Computed values

Within r2SCAN+rVV10, a neutral Cu interstitial defect (Cu_i) in S1 Se3 Ta1 W1 [P-3m1] (36-atom supercell) is found to have a maximum host-atom displacement of 0.185 Å. Sr3Hg2SnGe [C2/c] was studied in SG4 (remark: doubtful: it includes the strain energy of another functional's geometry), where its enthalpy of mixing ΔH_mix from the Immm end members Sr3Hg2Sn2 and Sr3Hg2Ge2 equals 9.274 meV/atom. Mo2 Ta1 [I4/mmm] was studied in TPSS, where its N(E) within ~0.4 eV of E_F equals 0.474 states/eV per atom. Within r²SCAN, an Al substitutional on Pt (AlPt) in Hf4 Pd1 Pt1 [P4/mmm] (on 1 of 4 sublattice sites) is found to have a substitution energy of 1.87 eV. Within r2SCAN+SOC, neutral interstitial In (In_i) in In4 Rh1 [P2/m] (30-atom host supercell, In-rich regime) (remark: doubtful: it includes the strain energy of another functional's geometry) is found to have a ΔE_f of 0.59 eV. Cd1 Cl4 K2(100) surface [C2/m] (17.2 Å thick layer) was studied in r²SCAN, where its IP equals 6.41 eV. As3 In6 P2 Sb1 [Pmm2] was studied in PET-OMAD-S (machine-learned potential), where its ΔE_f equals -0.17 eV/atom. A neutral Te antisite on the Sc site (TeSc) (next to 1 Se, 2 Si and 3 Te) in Sc6 Se1 Si2 Te3 [P-1] (36-atom supercell) was studied in r²SCAN, where its mean outward NN displacement Δr around the defect equals 0.165 Å and its maximum host-atom displacement equals 0.364 Å. Within r²SCAN, PtTe2 [P-3m1] is found to have a mean atomic volume of 26.1 Å3/atom. Experiment gives it a volume of 24.43 Å³/atom (diffraction). Ga1 Sb3 Te4 Y8 [R-3m] was studied in r²SCAN, where its N(E) within ~0.4 eV of E_F equals 0.280 states/eV per atom. Within SevenNet-0 (machine-learned potential), Al4 Mg2 Sr3 [C2/m] is found to have a mean atomic volume of 28.8 Å3/atom. Si1 Ti1 [Cmcm] was studied in BEEF-vdW, where its N(E) within ~0.4 eV of E_F equals 0.480 states/eV per atom.